DFT results

crystal	symmetry	observed	method	volume per atom [Å3/atom]
GaBiO$_3$	No. 6	-	r2SCAN	13.0
half-Heusler PbNiZr	-	-	r2SCAN	19.8
BaBr$_2$F	No. 12	-	r²SCAN+rVV10	27.5
Ta$_3$Se$_2$	No. 139	-	vdW-DF3-opt2	19.3
SnRu$_3$C	No. 221	-	r2SCAN	13.4
PdRb$_2$I$_6$	No. 12	PdRb2I6 (Fm-3m): volume 38.87 Å³/atom (diffraction)	r²SCAN+rVV10	42.8
Al$_2$YSi$_2$	No. 164	volume 20.06 Å³/atom (diffraction)	r²SCAN+rVV10	19.9
HgSrLi$_2$	No. 225	-	r2SCAN	24.0